{"compound": "S5Zn6", "space_group": "I-4m2", "system": "neutral Vac_{Zn} center", "method": "r2SCAN", "total magnetic moment change ΔM upon vacancy formation [μ_B]": 0.00}
{"compound": "Cu3PS4", "space_group": "P-43m", "method": "r2SCAN", "D_calc [g/cm3]": 4.23, "energy above the lowest-energy combination of other phases [meV atom⁻¹]": 40, "atomization energy per atom [eV per atom]": 3.69}
{"compound": "InSnF3", "space_group": "R-3", "method": "r2SCAN", "electron band mass [m0]": 0.96}
{"compound": "KCu2Au4", "space_group": "P4/mmm", "system": "(001) surface", "method": "PBE", "E_vac − E_F [eV]": 1.51}
{"compound": "P-containing Si(001) at −3.2% strain in equilibrium with a reservoir of Sb at Δμ = −0.55 eV", "method": "r2SCAN", "γ_surf [J m-2]": 0.968, "chemical potential at which the surface clears [eV]": -0.975, "distance to the nearest phase transition [eV]": 0.42}
{"compound": "YSbO3", "space_group": "R-3", "method": "HSE06+D3", "formation energy [eV per atom]": -2.46}
{"compound": "Al20CaMg2", "space_group": "P3m1", "system": "H_{i} center", "method": "r2SCAN", "interstitial hydrogen binding energy [eV]": -0.19, "ΔV_rel(H_i) [Å^3]": 3.0, "Δμ_tot of the cell upon incorporation of a single H atom [μ_B]": 0.00}
{"compound": "AgCLa", "space_group": "P21/c", "system": "spin-paired calculation", "method": "r2SCAN+rVV10", "volume per atom [A^3/atom]": 20.4}
{"compound": "Cu2P2Th", "space_group": "P-3m1", "system": "(10-11) slab", "method": "r2SCAN+rVV10", "specific surface energy [J m-2]": 0.91}
{"compound": "WSe2 doped to 10^20.7 cm⁻³ with tantalum and grown at 900 °C with the anion chemical potential a fraction 0.6 of the way from the anion-poor to the anion-rich limit", "method": "HSE06 defect energies with mass action", "base-10 logarithm of the hole concentration per cm³": 20.70, "common logarithm of the solubility per cubic centimeter": 20.84, "μ − μ_sat [eV]": -0.0855}
{"compound": "HfLi2O3", "space_group": "C2/c", "system": "(10-1) slab", "method": "r2SCAN", "specific surface energy [J m-2]": 1.05}
{"compound": "4H-SiC:Al ([Al] = 10^19.5 cm⁻³, growth temperature 1600 °C, anion share 1)", "method": "Our DFT code (r2SCAN)", "base-10 logarithm of the hole concentration per cm³": 18.75, "log₁₀(compensating charge density/cm⁻³)": 13.52, "common logarithm of the solubility per cubic centimeter": 20.07, "μ − μ_sat [eV]": -0.411}
{"compound": "HfZr2", "space_group": "C2/m", "method": "r2SCAN", "computed E_gap [eV]": 0.00, "measured": "HfZr2 (phase not stated): band gap 0 eV (a metal, no gap)"}
{"compound": "Ca2Li2O3", "space_group": "R-3m", "method": "r2SCAN", "volume per atom [A^3/atom]": 11.4}
{"compound": "F32HgSn7", "space_group": "P4/mmm", "method": "HSE06", "computed E_g (with SOC) [eV]": 1.74}
{"compound": "CoFeGe2Y", "space_group": "I-4m2", "system": "(001) slab", "method": "learned potential, on a structure that it relaxed and DFT didn't", "E_ads(H) (MLIP relaxation and energy) [eV]": -0.21, "E_ads(N) (MLIP relaxation and energy) [eV]": -0.51, "E_ads(H) − E_ads(N) (MLIP relaxation and energies) [eV]": 0.30}
{"compound": "calcite-type BO3Sc", "system": "start: r²SCAN", "method": "GW (G0W0@r2SCAN)", "computed E_gap [eV]": 7.61}
{"compound": "Ac2KPd2Pt", "space_group": "Cmcm", "method": "r2SCAN+rVV10", "D_calc [g/cm3]": 8.87, "atomization energy per atom [eV per atom]": 4.62, "total DOS at the Fermi energy [per eV per atom]": 0.367}
{"compound": "BiFO", "space_group": "Fddd", "method": "PBEsol", "D_calc [g/cm3]": 8.75, "measured": "BiFO (zavaritskite, P4/nmm): density 9 g/cm³ (measured specific gravity)"}
{"compound": "Hg2Rh", "space_group": "P4/mmm", "system": "(100) slab", "method": "PBE", "E_vac − E_F [eV]": 4.29}
{"compound": "zincblende BeS", "method": "r2SCAN", "magnetic moment [μB per atom]": 0.00}
{"compound": "2e15 cm-3 doped 3C-GaN of thickness 20 µm", "method": "Band-to-band tunnelling model with HSE06 gap and PBE momentum matrix elements", "remark": "an upper limit", "log10 tunneling leakage at breakdown [A/cm²]": -20}
{"compound": "AsITe", "space_group": "P3m1", "method": "r2SCAN+rVV10", "magnetic moment [μB per atom]": 0.00}
{"compound": "BaO4U", "space_group": "P21/c", "method": "r2SCAN+rVV10", "computed E_gap [eV]": 2.25}
{"compound": "1T-Gd2CCl2", "space_group": "P-3m1", "method": "r2SCAN+rVV10", "D_calc [g/cm3]": 5.88, "energy above the lowest-energy combination of other phases [meV atom⁻¹]": 12, "atomization energy per atom [eV per atom]": 5.55}
{"compound": "antifluorite K2S", "method": "r2SCAN", "shear elastic modulus [GPa]": 10, "Young's modulus of elasticity [GPa]": 25}
{"compound": "As2H36Mg15Os6", "space_group": "Imm2", "system": "Li_{Mg} center", "method": "the study of a defect (r2SCAN, against HSE06's band edges, with one trapped carrier's self-interaction removed)", "mid-gap defect formation energy in the most favourable chemical-potential limit [eV]": 0.78}
{"compound": "orthorhombic BeN2Si", "space_group": "Pna21", "method": "r2SCAN+rVV10", "volume per atom [A^3/atom]": 8.3, "measured": "volume 8.36 Å³/atom (diffraction)"}
{"compound": "BPO4 molecular sieve with AFI topology at 7 bar and 420 K", "system": "CF4 only", "method": "VASP (PBE-D3)", "diffusion barrier [RT]": 0.230, "log₁₀[K_H/(mmol g⁻¹ bar⁻¹)]": -0.343}
{"compound": "Al4Ga26In6N36 doped with strontium", "method": "HSE06 momentum matrix elements and transition energies", "radiative capture coefficient C_n [10⁻¹³ cm³/s]": 0.0868}
{"compound": "F–Si–S–Si(O)(O)–H dimers at −1% strain", "method": "Quantum ESPRESSO (PBE, equivalent core)", "shift of the oxygen 1s core level [eV]": -0.40, "Si 2p CLS (left atom) [eV]": 1.72}
{"compound": "Cu4Dy3Ge4", "space_group": "Immm", "system": "(001) slab", "method": "r2SCAN", "specific surface energy [J m-2]": 1.60}